We ran HSE12s on hexagonal Ti₆HfSiC₄ (P6̄m2, No. 187) and found that its mean density of states in a window of roughly ±0.4 eV centred on E_F is 0.342 states/eV per atom. We ran rVV10 on trigonal ZrMoSe₃Te (P3m1, No. 156) (at 1 GPa) and found that its computed bandgap energy is 0.00 eV. When cubic BaRuIn₃ (Pm3̄m, No. 221) is calculated with HSE, the computed bandgap energy is 0.00 eV. When Ca3Zn5S5Se3 (P3m1) is calculated with GGA-PBEsol, the reciprocal of the direction-averaged inverse hole effective mass is 0.398 m_0. When orthorhombic Al₄CO₄ (Cmc2₁, No. 36) (-0.5% biaxial strain parallel to (001)) is calculated with r²SCAN, the first-shell C bond distance (max.) is 1.951 angstrom and the strain perpendicular to the (001) plane is 0.431 %. When tetragonal La₂CuGaAl₆ (P4mm, No. 99) is calculated with GGA-PBEsol (remark: doubtful), the mean density of states in a window of roughly ±0.2 eV centred on E_F is 0.388 states/eV per atom. We ran HSEsol on orthorhombic ZrNbWPd (Immm, No. 71) (under uniaxial strain of -1% in the [010] direction) and found that its mean density of states in a window of roughly ±0.2 eV centred on E_F is 0.559 states/eV per atom, its E(ε) − E(0) is 0.960 meV atom⁻¹ and its longitudinal stress in uniaxial tension (+) or compression (−) is -1.794 GPa. We ran r²SCAN on Mg2Y3Al (P-3m1) and found that its E_f is -0.26 eV per atom. When tetragonal ZrNb₂Mo (P4/mmm, No. 123) is calculated with r²SCAN, the crystal density is 8.357 g/cm^3, the mean nearest-neighbor separation is 2.833 angstrom, the cell parameter a is 3.250 angstrom, the lattice constant c is 7.015 angstrom and the average distance from the Nb site to its 13 nearest neighbors is 3.020 angstrom. We ran r²SCAN on orthorhombic W₂Nb (Cmmm, No. 65) and found that its mean atomic volume is 16.5 Å³/atom. When trigonal Ti₃SO₅ (P31m, No. 157) is calculated with RPA@r²SCAN, the E_f is -2.74 eV per atom. We ran SevenNet-0+D3(BJ) (machine-learned potential) on CdSe (Cmc21) and found that its mean atomic volume is 28.8 Å³/atom. When CdSe (P63mc) is measured, the volume is 28.05 Å³/atom (diffraction). We ran GGA-PBEsol on rhombohedral CsN₃ (R3̄m, No. 166) and found that its electron effective mass is 0.83 m_0. When orthorhombic Ir₃WO₈ (Immm, No. 71) is calculated with MS-B86bl, the mean density of states in a window of roughly ±0.4 eV centred on E_F is 0.424 states/eV per atom, the spin polarization near the Fermi level is 0.98 % and the largest single-site spin moment (m_max) is 0.160 μB. When tetragonal SrBr₂ (P4₂/mnm, No. 136) is calculated with WC, the computed bandgap energy is 4.08 eV. We ran r²SCAN on In2Al2AsSb3 (P-4m2) and found that its mean atomic volume is 30.4 Å³/atom.